Computed values

At the DFT (PBEsol) level, orthorhombic Rb₂NbSeI₂Br₃ (Fmm2, No. 42) shows a ΔE_f of -1.3 eV/atom.
When SiO2 (rutile (stishovite), P42/mnm) is measured, the highest zone-centre phonon is 967 cm⁻¹ (Raman scattering). According to hybrid DFT (HSE06), tetragonal SiO₂ (I4/m, No. 87) (remark: without LO-TO splitting) has a maximum zone-center phonon frequency (no LO-TO splitting) of 995 cm-1.
At the DFT (PBEsol) level, tetragonal Ga₂S₂Te (I4₁md, No. 109) (+1.5% uniaxial strain along [100]) shows a volume of 25 A^3/atom.
According to PET-MAD-S 1.6+D3(BJ) (machine-learned potential), tetragonal BeZnTe₂ (I4̄2d, No. 122) has a lowest zone-centre optic mode frequency (negative when imaginary) of 70.26 cm-1, an average κ_L at 300 K of 19.81 W/(m·K), a κ_L perpendicular to c at 300 K of 20.22 W/(m·K), a lattice thermal conductivity parallel to c (300 K) of 19.00 W/(m·K) and an orientation-averaged phonon thermal conductivity at 300 K for isotopically pure material of 20.97 W/(m·K).
At the DFT (PBEsol) level, rhombohedral KAgF₂ (R3̄m, No. 166) shows a volume of 21 A^3/atom.
At the DFT (r2SCAN) level, monoclinic Cs₂CaCd₂S₄ (C2/m, No. 12) shows a volume of 29 A^3/atom.
According to HLE16, trigonal ordered ZnS₀.₇₅Te₀.₂₅ (P3m1, No. 156) has a CBM effective mass of 0.26 m_0.
According to DFT (PBEsol), orthorhombic Li₂SnO₃ (Cmmm, No. 65) (remark: without LO-TO splitting) has a maximum zone-center phonon frequency (no LO-TO splitting) of 609 cm-1.